Simulation summary

Calculations on CaSn₂Te₃ [Immm, no. 71] with HSEsol yield a calculated band gap Eg of 0.91 eV.
Calculations on Sr₂MgCu [P4mm, no. 99] with HSE06 yield a calculated band gap Eg of 0.00 eV.
Calculations on HfRhPtIn [I4̄m2, no. 119] with HSE06 yield a calculated band gap Eg of 0.00 eV.
With MGGAC, we obtain for ZrRhPdAu [Pmmm, no. 47] a calculated band gap Eg of 0.00 eV.
Calculations on Nb₄NiRu [P2/m, no. 10] with SG4 yield a calculated band gap Eg of 0.00 eV.
Calculations on ordered Al₀.₇₅Ga₀.₂₅O [P1, no. 1] (-1.2% strain applied along the [001] axis) with r²SCAN yield a calculated band gap Eg of 2.85 eV.
With ωB97X, we obtain for aluminum niobate [P2/c, no. 13] a calculated band gap Eg of 9.92 eV.
Calculations on Ca₂PdIn [P4/mmm, no. 123] with PBEsol yield a calculated band gap Eg of 0.00 eV.
With HSE06, we obtain for CaTiPd₂ [P4/mmm, no. 123] a calculated band gap Eg of 0.00 eV.
With HSE12s+SOC, we obtain for Zr₂AuAs₄ [P4̄m2, no. 115] a calculated band gap Eg of 0.00 eV.
With OFR2, we obtain for MgMnPt₂ [Pmmm, no. 47] a calculated band gap Eg of 0.00 eV.
Calculations on carbon disulfide [R3̄c, no. 167] with HSE06+D3(BJ) yield a calculated band gap Eg of 3.80 eV.
With GW (G₀W₀@r2SCAN), we obtain for barium metaniobate [C2/m, no. 12] (-2.4% strain applied along the [001] axis) a calculated band gap Eg of 5.42 eV. As measured, unstrained BaNb2O6 (C2221) has a band gap of 3.84 eV (powder, diffuse reflectance).
With r²SCAN, we obtain for Ba₃Mg₄O₇ [Immm, no. 71] a calculated band gap Eg of 0.00 eV.
Calculations on CuSc₄AlTe₈ [P4̄2m, no. 111] with HSE06 yield a calculated band gap Eg of 1.87 eV.
With PBEsol, we obtain for Sr₃Sc₂O₅S [P4/mmm, no. 123] a calculated band gap Eg of 3.45 eV.
With HSE06, we obtain for Ti₄NiPd [Cmmm, no. 65] a calculated band gap Eg of 0.00 eV.
With PBEsol, we obtain for NiNbAl₂ [P4/mmm, no. 123] a calculated band gap Eg of 0.00 eV.
Calculations on Ge9C [R3m] (+1.6% uniaxial strain along [0001]) with HSE06 yield a calculated band gap Eg of 0.00 eV.
Calculations on sudovikovite (platinum diselenide) (uniaxially strained by +1.5% along [112̄0], zero transverse strain) with HSE06+D3(BJ) (remark: doubtful: it relaxed to a cell whose proportions differ from the given one's by over 8%) yield a calculated band gap Eg of 0.00 eV. Experiment gives PtSe2 (1T, P-3m1) a band gap of 0.62 eV (film, bilayer, scanning tunneling spectroscopy).
With r2SCAN+D4, we obtain for ordered In₀.₅Ga₀.₅Se [P3m1, no. 156] a calculated band gap Eg of 0.92 eV.
With MS1, we obtain for In₂AlNAs₂ [I4̄m2, no. 119] (under biaxial strain of +1% in the (001) plane, other dimensions fixed) a calculated band gap Eg of 0.00 eV.
Calculations on antiferroelectric potassium cyanide (under +6.75% shear between [001] and [100]) with LDA yield a calculated band gap Eg of 4.90 eV.
With HSE06, we obtain for Rb₂PtTe₂ [Immm, no. 71] a calculated band gap Eg of 1.70 eV.
Calculations on Ga₃Al₂P₃As₂ [Imm2, no. 44] (lattice parameters set to In₃Al₂P₃As₂ values) with N12 yield a calculated band gap Eg of 0.86 eV.
Calculations on AuCu₄ [I4/m, no. 87] with r²SCAN yield a calculated band gap Eg of 0.00 eV.
With DD-r2SCANH, we obtain for PdPbCl6 [R-3m] a calculated band gap Eg of 2.22 eV.
Calculations on MgZn2S3 [I-4m2] with HSE06 yield a calculated band gap Eg of 3.68 eV.
With HSE06, we obtain for HfZrNi4B4 [Cmmm] (+3.6% shear strain between [001] and [010]) a calculated band gap Eg of 0.00 eV.
Calculations on BaTiP₂S₈ [P3̄, no. 147] with PBEsol+DMFT yield a calculated band gap Eg of 0.87 eV.
Calculations on wolframite-type InVO4 [P2/c] (-3% biaxial strain in the (001) plane) with DD-RSH-CAM yield a calculated band gap Eg of 3.93 eV.
With HSE06, we obtain for ordered Mg₀.₄Zn₀.₆Te [I4̄m2, no. 119] (-0.75% strain applied along the [110] axis) a calculated band gap Eg of 2.46 eV.